When M'-YTaO4 (P2/c) (+2% biaxial strain in the (100) plane) is calculated with GGA-PBEsol, the static dielectric constant ε_0 is 17.7.

We ran GGA-PBEsol on Li2KP (Fm-3m, no. 225) and found that its static dielectric constant ε_0 is 18.6.

We ran GGA-PBEsol on YGa3N4 (Pmm2) (on the lattice of InGa3N4) and found that its static dielectric constant ε_0 is 11.6.

We ran r²SCAN on Au2RbK2CsP2 (Pm, no. 6) (remark: doubtful) and found that its static dielectric constant ε_0 is 13.3.

When SrHfO3 (Cmcm) (+2% biaxial strain in the (001) plane) is calculated with r²SCAN, the static dielectric constant ε_0 is 42.7. In experiments on unstrained SrHfO3 (orthorhombic perovskite, Pnma), the static permittivity is 26.2 (300 K, parallel-plate capacitance).

When Rb2PbZnF6 (Fm-3m) (at 5 GPa) is calculated with GGA-PBEsol, the static dielectric constant ε_0 is 13.7.

When CaBiO2Cl (P21/m) is calculated with r²SCAN, the static dielectric constant ε_0 is 12.8.

We ran r²SCAN on Mg4SeTe3 (R3m, no. 160) ((0001)-plane biaxial strain: -1.6%) and found that its static dielectric constant ε_0 is 7.2.

When Zn2Li2RbCsO4 (C222, no. 21) (+1% [001] uniaxial strain) is calculated with r2SCAN+D3(BJ)-ATM, the static dielectric constant ε_0 is 12.3.

We ran GGA-PBEsol on Zn4SSe2Te (Cm, no. 8) (remark: doubtful) and found that its static dielectric constant ε_0 is 10.6.

We ran GGA-PBEsol on Sr4Br3Cl5 (Pm, no. 6) ([100]–[010] shear strain: +1.8%) and found that its static dielectric constant ε_0 is 6.3.

When Zn2BeS3 (Imm2, no. 44) is calculated with r2SCAN+D3(BJ)-ATM, the static dielectric constant ε_0 is 8.1.

When BeK2GeTe4 (I-4, no. 82) is calculated with GGA-PBEsol, the static dielectric constant ε_0 is 14.4.

We ran GGA-PBEsol on SnCaO3 (C2/m, no. 12) and found that its static dielectric constant ε_0 is 12.4. When SnCaO3 (Pnma) is measured, the static permittivity is 14 (ceramic).

When YLaO2H2 (P-4m2, no. 115) (1/1 SL) is calculated with GGA-PBEsol, the static dielectric constant ε_0 is 17.0.

We ran r2SCAN+D4 on Al5P2As3 (I-4m2) (at 6 GPa) and found that its static dielectric constant ε_0 is 9.5.